DFT results

Al5InSb6 (P31m) was studied in HSE06@PBE, where its calculated smallest direct gap equals 1.498 eV.

Within DFT-PBEsol, 3R-CuScO2 (pressurized to 6 GPa) is found to have a calculated smallest direct gap of 2.168 eV. In experiments on CuScO2 (3-layer polytype, R-3m) at ambient pressure, the optical gap is 3.88 eV (powder, UV-vis absorption spectra).

ScCsRb2F6 (I4/m, No. 87) (biaxial ε∥ = -1.2%, (110) plane) was studied in hybrid DFT (HSE06), where its calculated smallest direct gap equals 8.376 eV.

Sc4AlN5 (R-3m) was studied in PW91, where its calculated smallest direct gap equals 1.341 eV.

Within DFT (LDA), Pb2SSe (Amm2, No. 38) is found to have a calculated smallest direct gap of 0.734 eV. Experiment gives PbS0.5Se0.5 (alloy, Fm-3m) a band gap of 0.33 eV (300 K).

Within LAK, SnHfSe4 (P-3m1, No. 164) is found to have a calculated smallest direct gap of 1.510 eV.

Within HSE06@PBE, Al2GeSiO7 (Cm, No. 8) (biaxial ε∥ = -2.25%, (001) plane) is found to have a calculated smallest direct gap of 5.621 eV.

GeSi3C4 (P3m1, No. 156) (with the lattice vectors of PbSi3C4) was studied in GFN1-xTB (tight binding), where its calculated smallest direct gap equals 3.345 eV.

A 2D sheet of PbSrPBr was studied in PBE+D3, where its calculated smallest direct gap equals 1.355 eV.

Within DFT-PBE, InScYN3 (P-3m1, No. 164) is found to have a calculated smallest direct gap of 1.052 eV.

periclase (magnesium monoxide) (biaxial ε∥ = +0.8%, (111) plane) was studied in HSE06@PBE, where its calculated smallest direct gap equals 6.058 eV. Experiment gives unstrained MgO (Fm-3m) a band gap of 8.0 eV (probably optical gap).

Ge4SnSiN8 (R3m, No. 160) (biaxial ε∥ = +0.5%, (0001) plane) was studied in DFT-PBEsol, where its calculated smallest direct gap equals 1.477 eV.

Within DFT (r2SCAN), a 2D sheet of MoWS2Se2 (in-plane εxx = εyy = -0.8%) is found to have a calculated smallest direct gap of 1.955 eV.

Within HSE06@PBE, CdSnCs2I6 (P4/m, No. 83) ((100) in-plane biaxial strain of +1.5%, no out-of-plane cell relaxation) is found to have a calculated smallest direct gap of 2.107 eV.

Within PBE0@PBE, WSSe (R3m, No. 160) is found to have a calculated smallest direct gap of 3.023 eV. Experiment gives WSSe (alloy, P63/mmc) an optical gap of 1.77 eV (1 layer, micro-photoluminescence peak).

Within hybrid DFT (HSE06), Zr3SiO8 (Amm2, No. 38) is found to have a calculated smallest direct gap of 5.156 eV.

Within HSE06@PBE, 1T-HfS2 (P-3m1) (-1.5% biaxial strain in the (0001) plane) is found to have a calculated smallest direct gap of 2.688 eV.

SnMg4N4 (P-43m, No. 215) was studied in DFT-PBEsol, where its calculated smallest direct gap equals 0.826 eV.

A 2D sheet of yttrium trichloride was studied in WC, where its calculated smallest direct gap equals 5.055 eV.

BiSbS3 (R3m, No. 160) was studied in r2SCAN+rVV10, where its calculated smallest direct gap equals 0.749 eV.

Within PBE0@PBE, Ta2NaKO6 (P4/mmm, No. 123) ((110) in-plane biaxial strain of +2.4%, no out-of-plane cell relaxation) is found to have a calculated smallest direct gap of 4.656 eV.

SnSiO4 (P2, No. 3) (biaxial ε∥ = -0.8%, (100) plane) was studied in hybrid DFT (HSE06), where its calculated smallest direct gap equals 4.010 eV.

A sheet of Sn2S3Se was studied in HSE06@PBE, where its calculated smallest direct gap equals 1.919 eV.

Within PBE0, Al3Ga2InN6 (P3m1, No. 156) (biaxial ε∥ = -2.4%, (10-10) plane) is found to have a calculated smallest direct gap of 3.232 eV.